AM05 run on Na₂TaNbO₆ in R3, no. 146, biaxially strained by +0.75% in the (0001) plane finished: computed band gap = 4.19 eV
GGA-PBEsol run on Zr₃O in P6₃22, no. 182, biaxially strained by +1% in the (101̄0) plane finished: lattice constant c = 5.210 Å, density = 6.829 g/cm³, mean distance to the nearest neighbour = 2.251 Å, shortest distance from Zr to its first shell of neighbours = 2.250 Å, longest distance from Zr to its first shell of neighbours = 2.274 Å, strain normal to the (10-10) plane = -0.960 %; vs observed: Zr3O (P6322): a = 5.617, c = 5.185 Å (powder, doped, neutron diffraction)